Calculated properties

Q: What does hybrid DFT (HSE06) give for the (001) face of SrMg2Pt (Cmcm, No. 63) (d_slab = 12.2 Å) (remark: doubtful: it includes the strain energy of another functional's geometry)?
A: The surface energy per unit area is 0.72 J/m2.

Q: What does hybrid DFT (HSE06) give for the (010) face of Pd3Sb2 (Ibam, No. 72) (d_slab = 5.4 Å) (remark: doubtful: it includes the strain energy of another functional's geometry)?
A: The surface energy per unit area is 0.62 J/m2.

Q: What does hybrid DFT (HSE06) give for europium(II) iodide (Pbca, No. 61)?
A: The calculated largest spacing between adjacent energy levels near the Fermi level is 3.377 eV, the calculated energy of the lowest unoccupied state relative to the highest occupied state is 3.377 eV and the max. atomic spin moment ms is 6.983 Bohr magnetons.

Task: estimate the r2SCAN+D3(BJ)+SOC result for Y4Ga2N (I4/mmm, No. 139).
Answer: DOS near EF (about ±0.2 eV) 0.468 states/eV per atom

Task: estimate the SCAN+rVV10 result for a neutral Zn-site vacancy in SrMg5Zn2 (Immm, No. 71) (24-atom simulation cell).
Answer: DOS near EF (about ±0.4 eV) 0.469 states/eV per atom

Q: What does DFT (r2SCAN) give for Ba5SrZrO8 (Immm, No. 71)?
A: The Debye temperature ΘD from the average sound velocity is 344.1 K.

Q: What does TM give for a slab model of the (001) surface of Mg3PdIn (roughly 9 angstroms thick, using the ordered phase's crystallographic axes, outermost indium atoms replaced by tin) (remark: doubtful)?
A: The DOS near EF (about ±0.2 eV) is 0.302 states/eV per atom.

Task: estimate the hybrid DFT (HSE06) result for a sheet of MoTe2 (P63mc) (1 layer).
Answer: calculated band-gap energy 1.52 eV
Experiment gives MoTe2 (P63/mmc) an optical gap of 1.19 eV (film, 1 layer, 2 K, photoluminescence).

Task: estimate the hybrid DFT (HSE06) result for the neutral B interstitial in YCo3Cu2 (P6/mmm, No. 191) (36-atom simulation cell).
Answer: DOS near EF (about ±0.4 eV) 0.269 states/eV per atom, spin polarisation near the Fermi level 13.46 %, cell spin magnetic moment 26.43 Bohr magnetons and max. atomic spin moment ms 1.905 Bohr magnetons

Task: estimate the DFT (r2SCAN) result for Ag substituting for Ni in FePt2Ni (P4/mmm, No. 123) (1 of 8 replaced).
Answer: DOS near EF (about ±0.4 eV) 0.632 states/eV per atom, spin polarisation near the Fermi level -58.71 %, cell spin magnetic moment 40.75 Bohr magnetons and max. atomic spin moment ms 3.526 Bohr magnetons

Task: estimate the r2SCAN+D4 result for a nanosheet of InGaSe2 (Pmma, No. 51) (thickness 1 layer) (remark: doubtful: it includes the strain energy of another functional's geometry).
Answer: ΔEf -0.61 eV/atom

Task: estimate the WC result for Pt substituting for Y in CrB-type yttrium monosilicide (Cmcm, No. 63) (doped with 25% platinum).
Answer: DOS near EF (about ±0.4 eV) 0.559 states/eV per atom